Calculated properties

Task: estimate the GLLB-SC result for β-quartz-type BeF$_{2}$.
Answer: calculated band gap 14.60 eV

Q: What does PBE0@PBE give for a 2D sheet of PdPtSe$_{2}$Te$_{2}$?
A: The calculated band gap is 2.72 eV.

Task: estimate the HSEsol result for rhombohedral PbSnSe$_{2}$ (lead tin selenide) in #166 (remark: doubtful: the step to a band edge, which was taken from another method's bands, may not hold here).
Answer: calculated band gap 0.00 eV

Task: estimate the LDA+U result for monoclinic Cl$_{2}$N$_{2}$TiZr in #10.
Answer: calculated band gap 1.06 eV

Q: What does PBE+D3 give for monoclinic AsIn$_{6}$P$_{4}$Sb in #8 (remark: doubtful: the gap is so narrow that the bands may be crossed or inverted)?
A: The calculated band gap is 0.03 eV.

Task: estimate the hybrid DFT (HSE06) result for monoclinic GeN$_{8}$Si$_{3}$Sn$_{2}$ in #6.
Answer: calculated band gap 3.42 eV

Q: What does DFT (LDA) give for tetragonal HLi$_{4}$N in #88?
A: The calculated band gap is 1.97 eV.

Q: What does DFT-PBE give for the (001) surface of rock-salt PbSe in Fm-3m (18.6 Å film)?
A: The calculated band gap is 0.88 eV.
Experiment gives bulk PbSe (halite, Fm-3m) a band gap of 0.27 eV.

Q: What does HSE06@PBE give for orthorhombic F$_{14}$GeSiTl$_{6}$ in #65?
A: The calculated band gap is 4.66 eV.

Task: estimate the DFT-PBE result for a 2D sheet of BiSb$_{3}$Se$_{4}$Te$_{2}$.
Answer: calculated band gap 0.49 eV

Q: What does HSE06@PBE give for scheelite LaNbO$_{4}$?
A: The calculated band gap is 6.18 eV.
When LaNbO4 (monoclinic fergusonite, C2/c) is measured, the band gap is 4.35 eV (powder, UV-vis diffuse reflectance).

Q: What does hybrid DFT (HSE06) give for tetragonal FLi$_{4}$N(0 0 1) in #88 (9.8 Å film)?
A: The calculated band gap is 1.61 eV.

Q: What does HSE06@PBE give for orthorhombic Ca$_{2}$O$_{6}$SSe in #31?
A: The calculated band gap is 5.72 eV.

Task: estimate the SCAN result for the (11$\bar{2}$0) facet of hexagonal NaBeAs (sodium beryllium arsenide) in #194 (9.6 Å film).
Answer: calculated band gap 1.91 eV

Task: estimate the DFT (r2SCAN) result for the (0 1 0) facet of orthorhombic RhCo intermetallic in #38 (5.5 Å film).
Answer: calculated band gap 0.00 eV

Q: What does HSE06@PBE give for a 2D sheet of monoclinic Bi$_{3}$SbTe$_{6}$ in #6 (2 layers)?
A: The calculated band gap is 0.94 eV.

Task: estimate the hybrid DFT (HSE06) result for the (1 0 0) facet of tetragonal NbAs (niobium arsenide) in #109 (8.6 Å film).
Answer: calculated band gap 0.00 eV
In the lab, bulk NbAs (I41md) shows a band gap of 0 eV (a metal, no gap).

Q: What does BLYP give for B1 NY(0 0 1) (7.3 Å film)?
A: The calculated band gap is 0.42 eV.
When bulk NY (Fm-3m) is measured, the band gap is 1.5 eV.

Q: What does GLLB-SC give for the (11$\bar{2}$0) facet of trigonal GaAlN$_{2}$ (gallium aluminum nitride) in #156 (4.7 Å film)?
A: The calculated band gap is 3.80 eV.

Task: estimate the DFT-PBE result for the (11-20) surface of RbAsF6 in R-3 (7.8 Å film).
Answer: calculated band gap 5.15 eV

Q: What does HSE06@PBE give for a 2D sheet of 14H-CdI$_{2}$ in #156 (3 layers)?
A: The calculated band gap is 3.17 eV.
In experiments on bulk CdI2 (phase not stated), the band gap is 3.48 eV.

Q: What does DFT-PBEsol give for the (1 0 0) facet of monoclinic YSc$_{2}$In$_{2}$N$_{5}$ (yttrium scandium indium nitride) in #12 (4.7 Å film)?
A: The calculated band gap is 0.00 eV.

Task: estimate the HSE06@PBE result for a (010) slab of N$_{2}$OSi$_{2}$ (about 8 Å thick, with As for the outermost N).
Answer: calculated band gap 1.68 eV

Q: What does DFT-PBE give for rutile-type O$_{2}$W(1 0 0) (15.0 Å film)?
A: The calculated band gap is 0.00 eV.